First-principles data

scheelite-type samarium(III) arsenate was studied in DFT-HSE06 (remark: 4f levels left out), where its calculated band gap equals 6.17 eV. maucherite (Ni11As8) was studied in DFT-r2SCAN, where its permittivity at 633 nm (ε1) equals -4.6 and its permittivity at 633 nm (ε2) equals 19. BaPd2SbP in I4/mmm was studied in DFT-r2SCAN, where its interband ε2 (0.5 eV) equals 39, its interband ε2 (0.75 eV) equals 26, its interband ε2 (1 eV) equals 18, its interband ε2 (1.25 eV) equals 15, its interband ε2 (1.5 eV) equals 11 and its interband ε2 (2 eV) equals 9.8. Within DFT-r2SCAN, Zr4CoCu3 in Pmm2 is found to have a states at the Fermi level of 0.63 per eV per atom. LaPdZn6 in P4/mmm was studied in DFT-r2SCAN, where its mean Bader charge (La) equals 1.48 e, its mean Bader charge (Pd) equals -0.80 e and its mean Bader charge (Zn) equals -0.11 e. YMg5Rh in Cmcm was studied in DFT-r2SCAN, where its states at the Fermi level equals 0.41 per eV per atom. Pt2B in P21/c was studied in DFT-r2SCAN, where its field gradient Vzz (B) equals 0.34 ×10²¹ V/m², its field gradient's asymmetry (B) equals 0.49, its quadrupole coupling size (B) equals 0.335 MHz and its highest NQR line (B) equals 0.174 MHz. Within r²SCAN+U, olivine LMP is found to have a Neel temperature of 30 K, a mean field temperature of 45 K, a Curie Weiss temperature of -55 K, a magnon bandwidth of 5.0 meV, a fastest magnon speed of 2.1 km/s and a slowest magnon speed of 1.4 km/s. When it is measured, the Néel temperature is 35 K (orthorhombic) and the Curie-Weiss temperature is -65 K (give or take 5, from the magnetic susceptibility, on a single crystal). Within r²SCAN+rVV10, Ba5BiAt5 in C2/m is found to have a mean Bader charge (Ba) of 1.25 e, a mean Bader charge (Bi) of -1.96 e and a mean Bader charge (At) of -0.86 e. TlNpSe2Cl in P21/m was studied in r²SCAN+rVV10, where its volume equals 31.1 Å³/atom. Within DFT-r2SCAN, ScZr4Rh in C2/m is found to have an absorption of a small sphere in water (400 to 700 nm) of 14 μm²/μm³ and an absorption of a small sphere in water (700 to 1350 nm) of 4.1 μm²/μm³. Within DFT-r2SCAN, L21 TmCu2In is found to have an interband ε2 (3 eV) of 14 and an interband ε2 (5 eV) of 9.0. Within DFT-r2SCAN, SrCaZnGa in Amm2 is found to have an absorption of a small sphere in water (400 to 700 nm) of 34 μm²/μm³ and an absorption of a small sphere in water (700 to 1350 nm) of 5.9 μm²/μm³. Within DFT-r2SCAN, Hf3Ti2Ga3 in P63/mcm is found to have a nearest neighbours (Ti–Ti) of 2.72 Å and a nearest neighbours (Hf–Ga) of 2.73 Å. Within r²SCAN+rVV10 shifted to the HSE06 gap, YGaS3 in Ama2 is found to have a refractive index at long wavelengths of 2.27, an electronic permittivity of 5.17, a refractive index at 589 nm of 2.39, a birefringence at long wavelengths of 0.104, a birefringence at 589 nm of 0.125 and a Abbe number of 14. Within DFT-r2SCAN, Ba2PdAl4Si3 in P-4m2 is found to have an interband ε2 (3 eV) of 16 and an interband ε2 (5 eV) of 7.5.